Calculated properties

Calculations on tetragonal F3 K1 Rb2 in I4/mmm with MS1 yield a volume of 30.1 Å³ per atom.
Calculations on monoclinic Al1 Co1 Si1 in P21/m (under 9 GPa) with LDA yield a volume of 12.3 Å³ per atom.
Calculations on 1T-titanium ditelluride with rVV10 yield a volume of 27.9 Å³ per atom. When it is measured, the volume is 26.76 Å³/atom (diffraction).
With PET-OMat-S (machine-learned potential), we obtain for orthorhombic strontium orthogermanate (Sr2GeO4) in Fddd a volume of 16.6 Å³ per atom.